Simulation summary

DFT (r2SCAN) predicts that Cu₂HfO₃ [P4/nmm] has a density of 7.37 g/cm³, an energy above competing phases of 283 meV/atom and a cohesive energy of 5.65 eV/atom. GW (G0W0@HSE06) gives Cd₅F₅H₆O₇Tl [Pm] a calculated band gap of 3.8 eV. r2SCAN+rVV10 gives AsBrO₄Te [Pmn2₁] a volume of 19 Å³/atom. DFT (r2SCAN) gives an orthorhombic copper germanide(010) slab a surface energy of 1.1 J/m2. DFT (r2SCAN) gives In₂NbScV₄ [P4/mmm] a bulk modulus of 104 GPa. DFT (r2SCAN) predicts that Fe3Ge [Immm] has a net moment of 2.0 μB/atom. Experimentally, Fe3Ge (P63/mmc) has a net moment of 1.64 μB/atom (give or take 0.09, at 5 K, by vibrating-sample magnetometry, on a polycrystal). DFT (r2SCAN) gives BaCu₃Ga₅ [Imm2] a volume of 18 Å³/atom. DFT (r2SCAN) predicts that CuO₆Sc₃ [P3̄1m] has a net moment of 0.0 μB/atom.